{"formula": "Na2O11Si4Ti", "sg": "I4", "xc": "r2SCAN", "calculated band gap [eV]": 4.21}
{"formula": "AlCs3F6", "sg": "Fm-3m", "xc": "HSE06", "calculated band gap [eV]": 8.43}
{"formula": "ClI3OSr3", "sg": "P-1", "xc": "an optimally tuned hybrid with spin-orbit coupling", "calculated band gap [eV]": 5.77}
{"formula": "V4HO3", "sg": "Pm-3m", "xc": "r2SCAN", "calculated band gap [eV]": 0.00}
{"formula": "O3SbTl", "sg": "Fd-3m", "xc": "r2SCAN", "calculated band gap [eV]": 0.28}
{"formula": "alpha-HgI2", "xc": "DD-RSH-CAM with spin-orbit coupling", "calculated band gap [eV]": 2.40, "measured": "band gap 2.13 eV"}
{"formula": "HfN2SZr", "sg": "P3m1", "xc": "HSE06", "calculated band gap [eV]": 1.57}
{"formula": "P2Ra2Se6", "sg": "R-3m", "xc": "G0W0 with spin-orbit coupling", "calculated band gap [eV]": 2.33}
{"formula": "BaS2Sn", "sg": "Cc", "xc": "r²SCAN+rVV10", "calculated band gap [eV]": 1.92, "measured": "BaS2Sn (monoclinic, P21/c): band gap 2.4 eV"}
{"formula": "NiPdSr4", "sg": "Pmc2_1", "xc": "PBEsol", "calculated band gap [eV]": 0.00}
{"formula": "CuScSeS", "sg": "P3m1", "xc": "HSE06", "calculated band gap [eV]": 1.65}
{"formula": "BrInSb2Se4", "sg": "C2/m", "xc": "HSE06+D3", "calculated band gap [eV]": 1.53, "measured": "band gap 1.35 eV (UV-vis diffuse reflectance)"}
{"formula": "Cd3MgO4", "sg": "Pmn2_1", "xc": "HSE06", "calculated band gap [eV]": 1.94}
{"formula": "AlNaS2", "sg": "Pna2_1", "xc": "HSE06", "calculated band gap [eV]": 4.88}
{"formula": "petedunnite (CaO6Si2Zn)", "xc": "DD-r²SCANH with spin-orbit coupling", "calculated band gap [eV]": 8.10}
{"formula": "BaSn", "sg": "Cmcm", "xc": "r2SCAN", "calculated band gap [eV]": 0.00}